Calculated properties

crystal  space group  system  functional  atomic volume [Å³/atom]  measured
V2Rh  Fd-3m  -  r2SCAN  13.2  -
RbYS2  P63/mmc  -  r2SCAN50+SOC  27.0  RbYS2 (R-3m): volume 26.95 Å³/atom (302 K, diffraction)
NbTiCSi  No. 25  -  PBEsol  13.7  -
Al4Ti  No. 166  -  EAM (force field)  17.0  -
YMg3  No. 221  -  TM  24.7  -
ordered Cs1.5K0.5S  No. 115  -  r2SCAN  42.8  -
CrSi2  Fddd  -  optB88-vdW  12.0  CrSi2 (P6422): volume 12.02 Å³/atom (diffraction)
ThCdNAs  R-3m  +1.5% uniaxial strain along [11-20]  HSE06  21.0  -